Crystal	Space group	Method	Theoretical band gap [eV]	experimental value
LaZn₃Si	Fmm2	HSE06	0.00	-
Ba₂ZrSnO₆	Fm3̄m	PBEsol	4.10	BaZr0.5Sn0.5O3 (alloy, Pm-3m): band gap 4.2 eV (UV-vis diffuse reflectance at room temperature)